Simulation summary

crystal, space group, case, theory, remark, result, experimental value
RbNi12Be8CdAs4, Pmmm, -, r2SCAN meta-GGA, -, formation energy from the elements -0.37 eV/atom, -
FeRu2Al3, Cmmm, -, r2SCAN meta-GGA, -, average energy of a set of vacancies 1.50 eV, -
magnesium sulphide, P63/mmc, -, HSE06 hybrid DFT, -, calculated minimum direct band gap 4.00 eV, -
SiBCP, R3m, (01-12) surface, r2SCAN+rVV10, may be polar, specific surface energy 2.42 J/m2, -
TiPdSi, Pnma, -, r2SCAN meta-GGA, -, magnetic moment per atom 0.00 μB per atom, -
brookite TiO2, Pbca, "(210) surface, on: cation", r2SCAN meta-GGA, -, Ead of H2O on a metal(loid) cation -1.16 eV; Ead of NH3 on a metal(loid) cation -1.25 eV; relative energy of adsorption ΔEad(H2O) − ΔEad(NH3) at a surface metal or metalloid ion 0.09 eV, -
Ag15Pd2Ir15S32, P2/m, -, r2SCAN meta-GGA, -, G-modulus 28 GPa; Young's modulus of elasticity 78 GPa, -
sodium lanthanum oxide, R-3m, -, r2SCAN meta-GGA, -, G-modulus 28 GPa; Young's modulus of elasticity 77 GPa, -
Cs2Sn2O3, I213, -, HSE06 hybrid DFT, -, calculated minimum direct band gap 2.15 eV, -
NaNb6Ge6Sb6, I4/mmm, -, r2SCAN+rVV10, -, calculated band gap 0.00 eV, -
Y4Rh3O4(OH)2Se2S2, P-3m1, -, r2SCAN+D4, -, average volume per atom 14.2 Å³ per atom, -
Dy4O5Se, P-3m1, -, G0W0 with the Bethe-Salpeter equation (from r2SCAN), "estimated for the indirect exciton, with the direct one at 3.87 eV; 4f levels left out", calculated optical gap E_opt from G_0W_0 plus the Bethe-Salpeter equation 3.79 eV, -
Ti2TaC3(100) surface, Cmmm, slab: large, "learned potential, on a structure that it relaxed and DFT didn't", -, machine-learning force field (MLFF) adsorption energy ΔE_ads of H at a geometry relaxed only with the MLFF 0.21 eV, -
Ca5V3O13, P1, -, r2SCAN+rVV10, -, ρ 3.33 g/cm3; ΔE vs. competing phases -6 meV atom⁻¹; cohesive energy 6.07 eV/atom, -
Ta4WC5, I4/m, -, r2SCAN meta-GGA, -, average volume per atom 11.0 Å³ per atom, -
chalcopyrite copper gallium telluride(110) surface, I-42d, -, r2SCAN meta-GGA, -, ionization energy 4.88 eV, -
BeSi3As2, P-4m2, H_i, "the study of a defect (r2SCAN, against HSE06's band edges)", -, "formation energy of the defect with the Fermi level at mid-gap, under growth conditions that favour it 1.91 eV", -
CsKHf4Sb4ON, P4/mmm, -, r2SCAN meta-GGA, -, B0 42 GPa, -
La2Au3Al, Pmm2, -, r2SCAN meta-GGA, -, ρ 10.26 g/cm3; ΔE vs. competing phases 8 meV atom⁻¹; cohesive energy 4.49 eV/atom; density of states at the Fermi level 0.64 per eV per atom, -
Sc2HfTaRu4(12-38) surface, R-3m, -, r2SCAN meta-GGA, -, specific surface energy 2.72 J/m2, -
Sc5Ti4Pt18, F-43m, H_i, r2SCAN meta-GGA, -, M_tot(host cell + one H atom) − M_tot(host cell) -0.20 μB, -
Ba3ScRuAsO4, P4/nmm, -, DFT (PBEsol), -, average volume per atom 18.4 Å³ per atom, -
Mg2Cu, I4/mcm, -, r2SCAN meta-GGA, -, formation energy from the elements -0.09 eV/atom, "Mg2Cu (Fddd): formation enthalpy -26.4 kJ/mol (powder, solution calorimetry in liquid tin)"
Cs2BeAlTiO4(AsO4), Pc, -, HSE06 hybrid DFT, -, formation energy from the elements -2.43 eV/atom, -
hexagonal nickel antimonide(10-10) surface, -, spin-unpolarized, DFT (PBEsol), -, specific surface energy 1.01 J/m2, -
Co3As2O6, Pbam, O_i, r2SCAN+U, -, Eb of one added O atom 1.41 eV; volume occupied by a single inserted O atom 3.0 Å³; M_tot(host cell + one O atom) − M_tot(host cell) 0.00 μB; magnitude of ΔV on incorporation of one O atom 3.0 Å³, -
Pb3InRu4O14, C2, neutral v_O, r2SCAN meta-GGA, -, net moment change per monovacancy (ΔM_vac) 0.15 μB, -
Ni6RuPt5, P4/mmm, -, r2SCAN meta-GGA, -, B0 243 GPa, -
InGa3O6, Cm, -, HSE06 hybrid DFT, -, magnetic moment per atom 0.00 μB per atom, -
Ga3Al4Sb7, Imm2, -, r2SCAN meta-GGA, -, G-modulus 34 GPa; Young's modulus of elasticity 84 GPa, -
MgSnO3, R3c, -, HSE06 hybrid DFT, -, "electron Fermi-surface complexity factor calculated with the HSE06 hybrid functional 1; HSE06 electron effective mass along the lightest direction 0.32 m_e; HSE06 electron effective mass along the heaviest direction 0.33 m_e; assured Fermi surface complexity factor for electrons from HSE06 1; assured electron density-of-states effective mass (HSE06) 0.32 m_e; minimum vertical separation between the two lowest conduction bands near the CBM (HSE06, up to 5 eV) 4.05 eV", -
CsNi2B2, C2/m, -, r2SCAN meta-GGA, -, surface energy γ of the lowest-energy face in its most stable termination 0.26 J/m2; work function ϕ of the energetically favoured termination of the easiest-to-form crystal face 1.66 eV, -